DFT results

Formula; Space group; System; Method; Result; experimental value
Y4PdCd; F-43m; (331) surface; DFT (r2SCAN); specific surface energy 1.18 J/m²; -
MoO3-II; P21/m; -; r2SCAN+D4; V/N 12.6 A^3/atom; MoO3 (Pnma): volume = 12.68 Å³/atom (diffraction)
GeO4V; I4_1md, tetragonal; -; DFT (r2SCAN); "maximum local moment m_max 0.80 Bohr magnetons; magnetisation μ_0M 0.00 T; energy gain of the FM state over the most stable alternative spin configuration -4 meV per magnetic atom"; -
MnGa2S4; I-4; bands: r2scan, kelvin: 600; r2SCAN+DMFT on the frontier bands at 600 K, paramagnetic; "E_g from paramagnetic frontier-band DMFT 2.9 eV; persistent local magnetic moment along one axis in the paramagnetic state (frontier-band DMFT) 5 Bohr magnetons"; MnGa2S4 (I-4): band gap = 3.75 eV (single crystal, along c, spectroscopic ellipsometry)
BeSe2Zn; I-42d, tetragonal; -; HSEsol; net spin moment 0.00 Bohr magnetons per atom; -
Sb2SnTe3; P-3m1, trigonal; -; r2SCAN+rVV10; formation energy from the elements -0.15 eV per atom; -
HfMoSi(110) slab; Pnma, orthorhombic; -; r2SCAN+rVV10; workfunction 4.02 eV; -
Bi3In5O12; Ia-3d, cubic; -; DFT (r2SCAN); "density 7.97 g/cc; energy above the lowest-energy combination of other phases 118 meV/atom; cohesive energy of the solid 4.17 eV per atom"; -